DFT results

barium titanium niobium oxide (Ba2TiNbO6) in Fm-3m was studied in r2SCAN, where its volume per atom equals 13.3 Å^3/atom. Bi10Ge4O23 in P1 was studied in r2SCAN, where its volume per atom equals 15.3 Å^3/atom. Within r2SCAN, TiO2 (titania) in P2_1/m is found to have a volume per atom of 11.6 Å^3/atom. Measurements on TiO2 (P42/mnm) find a volume of 10.41 Å³/atom (diffraction). Within r2SCAN, tantalum copper selenide (Ta8CuSe2) in P-4m2 is found to have a volume per atom of 17.9 Å^3/atom. Na4Sn3GeP4 in P3m1 was studied in r²SCAN+rVV10, where its volume per atom equals 24.2 Å^3/atom. Within r2SCAN, intermetallic MnPdHg in I4mm is found to have a volume per atom of 16.8 Å^3/atom. Within r2SCAN, Cu2HgSiSe3S in Cm is found to have a volume per atom of 21.6 Å^3/atom. rubidium potassium niobium oxide (RbKNb2O6) in P4/mmm was studied in r2SCAN, where its volume per atom equals 16.7 Å^3/atom. Mg3Si2Te6 in P-31c was studied in r2SCAN, where its volume per atom equals 29.3 Å^3/atom. Within r²SCAN+rVV10, ordered CaSe0.5S0.5 in R3m is found to have a volume per atom of 24.4 Å^3/atom. Within r2SCAN, CaY2V2Si3O12 in I4_1/acd is found to have a volume per atom of 11.2 Å^3/atom. Within r2SCAN, intermetallic Pd7Al13 in Cm is found to have a volume per atom of 16.1 Å^3/atom. Within r2SCAN, W3Mo3Ge2Si10 in P4mm is found to have a volume per atom of 13.7 Å^3/atom. Within r2SCAN, Sc2Os3Al in P63/mmc is found to have a volume per atom of 16.5 Å^3/atom. La2NiOsO6 in P21/c was studied in r2SCAN, where its volume per atom equals 12.4 Å^3/atom. Zn8P12ON24 in P-43m was studied in r2SCAN, where its volume per atom equals 11.5 Å^3/atom. Within r2SCAN, PrHSe in P63/mmc is found to have a volume per atom of 19.1 Å^3/atom. Within HSE06, Lu3V8PO24 in P1 is found to have a volume per atom of 11.2 Å^3/atom. Within r2SCAN, intermetallic LaFe2Al3 in P6/mmm is found to have a volume per atom of 17.9 Å^3/atom. Within r2SCAN, NdCoOsSi2 in I-4m2 is found to have a volume per atom of 16.4 Å^3/atom. Within r²SCAN+rVV10, Sc2Se2S in Fddd is found to have a volume per atom of 22.8 Å^3/atom. Within r2SCAN, intermetallic FeAu2Al2 in I4/mmm is found to have a volume per atom of 14.6 Å^3/atom. Within r²SCAN+rVV10, ordered Ga1.5Al0.5Se3 in C2/m is found to have a volume per atom of 24.5 Å^3/atom. Ni2MnIn in Fm-3m was studied in r2SCAN, where its volume per atom equals 13.7 Å^3/atom. As measured, Ni2MnIn (Fm-3m) has a volume of 14.01 Å³/atom (diffraction).